Compound, Symmetry, Case, Method, Remark, Result, lab value
Ge7Si, R3, -, LDA, -, average DOS within approximately ±0.2 eV of the Fermi level 0.170 states/eV per atom, -
C7Si5, P3m1, -, PBE, -, formation enthalpy 0.43 eV atom⁻¹, -
SrHgO2, Pnma, -, r2SCAN, -, effective mass of electrons 0.38 m_0, -
TaSSe, P-6m2, -, PBEsol, doubtful: it includes the strain energy of another functional's geometry, formation enthalpy -0.97 eV atom⁻¹, -
Ga3B3N4As2, P-6m2, on the lattice of Ga3B3N4P2, rev-vdW-DF2, -, average nearest-neighbor distance 1.860 Å; average of the 3 shortest interatomic distances from the As site 1.860 Å, -
InB3P4, P-43m, +0.8% uniaxial strain along [111], PBE, -, E_strain 0.586 meV atom⁻¹; axial stress under uniaxial loading (tensile positive) 1.669 GPa, -
Na5PF2, P4/mmm, at 6 GPa, PBE+D4, doubtful, average DOS within approximately ±0.2 eV of the Fermi level 0.091 states/eV per atom, -
VTiPb2S6, Pmm2, -, LDA, -, volume per atom 21.2 Å3/atom, -
VWSeTe3, P3m1, -, rev-vdW-DF2, -, average DOS within approximately ±0.2 eV of the Fermi level 0.335 states/eV per atom; spin polarisation near the Fermi level -43.23 %; highest spin moment of any atom 0.811 μB, -
CdMgSe2, R3m, "biaxial ε∥ = -0.5%, (10-10) plane", PBE, doubtful, "average ε∞ 5.918; n_avg (long-wavelength limit, mean over directions) 2.433", -
AlCdZr4C2, P-6m2, "biaxial ε∥ = +0.75%, (0001) plane", PBE, -, average DOS within approximately ±0.2 eV of the Fermi level 0.591 states/eV per atom; E_strain 1.439 meV atom⁻¹; mean in-plane stress (negative in compression) 2.049 GPa, -
AlInCdO4, R3m, +2% [0001] uniaxial strain, PET-OMAD-S (machine-learned potential), -, volume per atom 12.3 Å3/atom, -
cubic elpasolite CrNaK2F6, -, -, LDA, -, net magnetization 0.30 μB per atom, -
NbWSe4, -, "sheet, +1.5% biaxial strain in its plane", r2SCAN, -, average DOS within approximately ±0.2 eV of the Fermi level 0.478 states/eV per atom, -
Ni4LaAs2, P4_2/mnm, -, PBE, -, cell parameter a 7.445 Å; unit cell dimension c 3.801 Å, -
CdI2-type PtSe2, -, "biaxial ε∥ = +1%, (0001) plane", LDA, -, calculated bandgap energy 0.00 eV, "PtSe2 (1T, P-3m1): band gap 0.62 eV (film, bilayer, scanning tunneling spectroscopy)"
YHfFe4, F-43m, spins alternating (001) planes, PBEsol, -, calculated density 9.815 g/cm3; average nearest-neighbor distance 2.556 Å, -
TaVO5, I4mm, -, rVV10, -, calculated minimum direct energy gap 0.185 eV, -
In2CO, P3m1, -, HSE06, -, calculated bandgap energy 0.00 eV, -
TiSiC2, P3m1, cell parameters taken from ZrSiC2, rev-vdW-DF2, -, effective mass of electrons 0.93 m_0, -
VWSSe3, P3m1, -, PBE+D3(BJ), -, net magnetization 0.14 μB per atom, -
ZnSiN2, P-6m2, -, r2SCAN, -, average DOS within approximately ±0.2 eV of the Fermi level 0.258 states/eV per atom; average electron speed at the Fermi level 5.162 10⁵ m/s, -
AlBP2, P-6m2, -, LDA, -, volume per atom 14.5 Å3/atom, -
CaCl2, Fm-3m, -, CHGNet 0.3.0+D3(BJ) (machine-learned potential), -, volume per atom 24.8 Å3/atom, CaCl2 (Pnnm): volume 28.09 Å³/atom (diffraction)